Calculated properties

Task: estimate the r2SCAN+D3(BJ) result for Cs2 O4 U1 (space group I4/mmm, #139) (biaxial ε$_∥$ = +0.75%, (001) plane).
Answer: theoretical bandgap 2.04 eV

In experiments on Ge1 Ni2 O4 (Fd-3m), a = 8.216 Å (spinel).
Task: estimate the HSE result for Ge1 Ni2 O4 (space group Fd$\bar{3}$m, #227).
Answer: unit-cell parameter a 8.228 Å, density ρ 6.057 g/cm3, average nearest-neighbor distance ⟨d$_{NN}$⟩ 1.857 Å, smallest first-neighbour distance of nickel 2.061 Å and first-shell Ni bond distance (max.) 2.061 Å

Task: estimate the r²SCAN result for RhAgNiAl5 (space group P3m1) (at 6 GPa).
Answer: volume change -4.107 %

Measurements on C6H3F3 (C2/c) at ambient pressure find a volume of 11.65 Å³/atom (233 K, diffraction).
Q: What does SevenNet-l3i5+D3(BJ) (machine-learned potential) give for C$_6$H$_3$F$_3$ (space group C2/c, #15) (under an applied pressure of 6 GPa) (remark: doubtful: it relaxed to a cell whose proportions differ from the given one's by over 8%)?
A: The V/N is 8.2 Å³/atom.

Q: What does MACE-MPA-0 (machine-learned potential) give for Ge1 Mg2 O6 Ti1 (space group C2/m, #12)?
A: The V/N is 9.7 Å³/atom.

Task: estimate the r²SCAN result for Ca3 In2 O6 (space group I4/mmm, #139) (under an applied pressure of 6 GPa).
Answer: V/N 13.9 Å³/atom

Task: estimate the HSE result for Ga2 O6 Sr3 (space group R$\bar{3}$c, #167).
Answer: enthalpy of formation -2.39 eV/atom

Q: What does HSE give for Mo1 N2 Ta3 (space group P$\bar{3}$m1, #164) (P$\bar{3}$m1 atomic arrangement with 25% mixed pairs) (remark: doubtful: it includes the strain energy of another functional's geometry)?
A: The E − E(P3m1 ordering) is 1.087 meV per atom.

Task: estimate the HSE12s result for Al9 Cu4 Ni1 Ru2 (space group P4mm, #99).
Answer: theoretical bandgap 0.00 eV

Q: What does SevenNet-l3i5 (machine-learned potential) give for ordered CdS$_{0.25}$Se$_{0.25}$Te$_{0.5}$ (space group P$\bar{4}$m2, #115)?
A: The V/N is 32.0 Å³/atom.

Q: What does r²SCAN give for S1 Sn1 (space group Pm$\bar{3}$m, #221)?
A: The D(E) averaged from about 0.2 eV below to about 0.2 eV above E$_F$ is 0.468 states/eV per atom and the average Fermi velocity is 5.813 10⁵ m/s.

Q: What does WC give for Co2 Fe1 Ga3 (space group P4/mmm, #123)?
A: The magnetic moment is 0.03 μB/atom.

Task: estimate the EAM (force field) result for Ag6 Pd1 (space group R$\bar{3}$m, #166).
Answer: single-crystal elastic constant C11 158.8 GPa, single-crystal elastic constant C12 83.39 GPa, single-crystal elastic constant C13 61.78 GPa, single-crystal elastic constant C33 178.7 GPa and single-crystal elastic constant C44 16.35 GPa

Q: What does GGA-PBEsol give for ordered Zr$_{0.5}$Ti$_{0.5}$Ir$_2$Cu (space group P4/mmm, #123) (under an applied pressure of 2 GPa)?
A: The theoretical bandgap is 0.00 eV.

Experimentally, unstrained FeCo2Ga (Fm-3m) has a saturation moment per atom of 1.26 μB.
Task: estimate the mBEEF result for full-Heusler FeCo$_2$Ga (biaxial ε$_∥$ = -1.6%, (001) plane).
Answer: magnetic moment 1.26 μB/atom

Q: What does EV93 give for Pb3Ge6C (space group R3m)?
A: The theoretical bandgap is 0.00 eV.

Q: What does rVV10 give for C$_{14}$H$_{16}$N$_2$Se$_6$ (space group P$\bar{1}$, #2) (under an applied pressure of 4 GPa)?
A: The m$_e$* is 1.53 m₀.

Task: estimate the GGA-PBEsol result for ordered Cs$_{0.5}$Rb$_{0.5}$Hg$_2$As (space group Pmm2, #25).
Answer: bulk modulus B 20 GPa

Q: What does TM give for cubic perovskite BaZrO$_3$ (biaxial ε$_∥$ = -2%, (110) plane)?
A: The m$_e$* is 0.49 m₀.

Q: What does GGA-PBEsol give for Bi1 Na5 O5 (space group C2/m, #12) (remark: doubtful)?
A: The hole conductivity effective mass (directional harmonic mean) is 4.333 m₀.

Q: What does GGA-PBEsol give for B2 Ba2 Co1 O6 (space group R$\bar{3}$m, #166) (biaxial ε$_∥$ = +2.4%, (0001) plane)?
A: The magnetic moment is 0.27 μB/atom.

Task: estimate the SOGGA11 result for Co1 Fe1 In1 (space group P3m1, #156) (remark: doubtful: it includes the strain energy of another functional's geometry).
Answer: enthalpy of formation 0.20 eV/atom

Task: estimate the rVV10 result for MoNbSeTe3 (space group P3m1).
Answer: density ρ 6.892 g/cm3, average nearest-neighbor distance ⟨d$_{NN}$⟩ 2.736 Å, unit-cell parameter a 3.612 Å, lattice constant c 27.75 Å and average of the 6 shortest interatomic distances from the Nb site 2.741 Å

Q: What does PET-OMat-S (machine-learned potential) give for ordered Sn$_{0.125}$Ge$_{0.875}$ (space group P$\bar{4}$m2, #115)?
A: The Hill shear modulus is 35.22 GPa, the VRH Young's modulus is 85.99 GPa, the single-crystal elastic constant C11 is 103.3 GPa, the single-crystal elastic constant C12 is 15.63 GPa, the single-crystal elastic constant C13 is 35.00 GPa and the single-crystal elastic constant C33 is 84.14 GPa.